First-principles data

Hf2Mo3N5 (space group I4/mmm, #139) by LDA => formation enthalpy -1.42 eV per atom
tantala (space group I4/mmm, #139) by PBE => atomic volume 18.8 Å³/atom [measured: Ta2O5 (Pmmm): volume = 12.73 Å³/atom (diffraction)]
TlAlH4 (space group C2/c) by SevenNet-l3i5 (machine-learned potential) => formation enthalpy 0.12 eV per atom
Ta2WMoS8 (space group Cm, #8) by LDA => DOS within ~0.4 eV of EF 0.413 states/eV per atom
zinc-blende mercuric telluride by rSCAN => atomic volume 35.7 Å³/atom [measured: volume = 34.01 Å³/atom (diffraction)]
ThSbS (space group P4/nmm, #129) by SevenNet-0 (machine-learned potential) => stiffness matrix element C44 18.04 GPa, νH 0.357, polycrystalline longitudinal sound velocity 3.860 km/s, transverse sound velocity vt of the polycrystalline aggregate 1.820 km/s, elastic Debye temperature θD 206.7 K
Zr3AlC2 MAX phase by PBEsol => DOS within ~0.4 eV of EF 0.307 states/eV per atom
4H-ZnS (space group P63mc), -0.8% biaxial strain in the (10-10) plane by LDA => hole effective mass (harmonic mean over directions) 0.402 m_e, energy relative to the unstrained structure 1.091 meV atom⁻¹, average in-plane stress (tensile positive) -1.167 GPa [measured: unstrained ZnS (phase not stated): hole mass = 0.57 m_e (average weighted mass)]